First-principles data

## MoSeTe (#160)
LDA (VWN) results
orientationally averaged effective hole mass (harmonic average): 1.062 m_0

## CuAuReCl6 (#146)
rev-vdW-DF2 results
density: 5.454 g/cm³
nearest-neighbor distance averaged over all atoms: 2.333 angstrom
lattice parameter a: 6.331 angstrom
length of lattice vector c: 17.35 angstrom
average nearest-neighbor distance at the 3-coordinate Cu site: 2.266 angstrom

## Sr2MnFeO6 (#123), -0.8% biaxial strain parallel to (100)
PBEsol results
length of lattice vector c: 3.753 angstrom
density: 5.856 g/cm³
nearest-neighbor distance averaged over all atoms: 2.043 angstrom
shortest center-to-vertex distance in the Mn coordination polyhedron: 1.876 angstrom
distance from manganese to the furthest atom in its first coordination sphere: 1.902 angstrom
out-of-plane strain ε⊥ for the (100) orientation: 0.506 %

## cubic BaF2 (Fm-3m)
r2SCAN+D3(BJ) results
theoretical electronic band gap: 7.40 eV
measured: band gap = 10.5 eV